{"compound": "AgCu5Sn2", "space_group": "Amm2, #38", "method": "RPBE", "remark": "doubtful: it includes the strain energy of another functional's geometry", "ΔHf [eV/atom]": 0.05}
{"compound": "GaFeO3", "space_group": "R-3, #148", "method": "PBEsol", "ΔHf [eV/atom]": -1.56}
{"compound": "ReSeTe", "space_group": "P-6m2, #187", "method": "r2SCAN", "remark": "doubtful: it includes the strain energy of another functional's geometry", "ΔHf [eV/atom]": 0.05}
{"compound": "HfZr3N4", "space_group": "R-3m", "method": "PET-MAD-S 1.6 (machine-learned potential)", "ΔHf [eV/atom]": -1.97}
{"compound": "ZrSi3O8", "space_group": "P2/m, #10", "method": "PBEsol", "ΔHf [eV/atom]": -2.85}
{"compound": "ordered Sc2Hf0.5Zr0.5SiO7", "space_group": "Cm, #8", "method": "PBE", "ΔHf [eV/atom]": -3.29}
{"compound": "Zn7S4Se3", "space_group": "R3m", "system": "R3m order with 29% unlike pairs", "method": "LDA", "ΔHf [eV/atom]": -0.82}
{"compound": "CoNiTe2", "space_group": "P-3m1, #164", "method": "PBEsol", "ΔHf [eV/atom]": -0.19}
{"compound": "Mn5O8", "space_group": "C2/m, #12", "method": "TPSS", "remark": "doubtful: it includes the strain energy of another functional's geometry", "ΔHf [eV/atom]": -1.72}
{"compound": "ordered PbZr0.5Ti0.5O3", "space_group": "R3m, #160", "method": "PBEsol", "ΔHf [eV/atom]": -2.45}
{"compound": "cobalt monosilicide (CoSi)", "space_group": "P63/mmc, #194", "method": "SCAN", "remark": "doubtful: it includes the strain energy of another functional's geometry", "ΔHf [eV/atom]": -0.25, "expt.": "CoSi (P213): formation enthalpy -100.4 kJ/mol (298 K)"}
{"compound": "AuSb2", "space_group": "Pa-3", "method": "PET-OMAD-S (machine-learned potential)", "ΔHf [eV/atom]": -0.09, "expt.": "formation enthalpy -0.05597 eV/atom (298 K, solution calorimetry in liquid Sb)"}
{"compound": "Pb3Si5", "space_group": "C222, #21", "method": "PBEsol", "ΔHf [eV/atom]": 0.28}
{"compound": "2H-silicon carbide", "space_group": "P63mc, #186", "system": "wurtzite starting geometry", "method": "PW91", "remark": "doubtful: it includes the strain energy of another functional's geometry", "ΔHf [eV/atom]": -0.28, "expt.": "SiC (β, cubic, F-43m): formation enthalpy -65.3 kJ/mol, or -0.338 eV/atom (298 K)"}
{"compound": "PtPdSi2", "space_group": "P4/mmm, #123", "method": "LDA", "remark": "doubtful: it includes the strain energy of another functional's geometry", "ΔHf [eV/atom]": -0.29}
{"compound": "HfSi3C2Ge2", "space_group": "P3m1, #156", "method": "LDA", "remark": "doubtful: it includes the strain energy of another functional's geometry", "ΔHf [eV/atom]": 0.06}
{"compound": "LiNiGaCl6", "space_group": "P-31c", "method": "MACE-MPA-0 (machine-learned potential)", "remark": "not the ground state", "ΔHf [eV/atom]": -1.09}
{"compound": "GaBP2", "space_group": "R3m, #160", "method": "PET-OMAD-S (machine-learned potential)", "ΔHf [eV/atom]": -0.18}
{"compound": "Ga8Se5S3", "space_group": "P3m1", "method": "LDA", "remark": "doubtful: it includes the strain energy of another functional's geometry", "ΔHf [eV/atom]": -0.60}
{"compound": "W3ZrS4Te4", "space_group": "P3m1, #156", "method": "LDA", "remark": "doubtful: it includes the strain energy of another functional's geometry", "ΔHf [eV/atom]": -0.67}
{"compound": "rocksalt vanadium carbide", "space_group": "Fm-3m, #225", "method": "rev-vdW-DF2", "ΔHf [eV/atom]": -0.56, "expt.": "formation enthalpy -100 kJ/mol (fcc metal sublattice, 298 K)"}
{"compound": "CoCu", "space_group": "P63/mmc, #194", "method": "PBEsol", "ΔHf [eV/atom]": 0.15}
{"compound": "MgGd2Ni2", "space_group": "P4/mbm, #127", "method": "PBE+U", "ΔHf [eV/atom]": -0.33}
{"compound": "Co3Ni3Cd2C2", "space_group": "P4mm, #99", "method": "MACE-MPA-0 (machine-learned potential)", "ΔHf [eV/atom]": 0.09}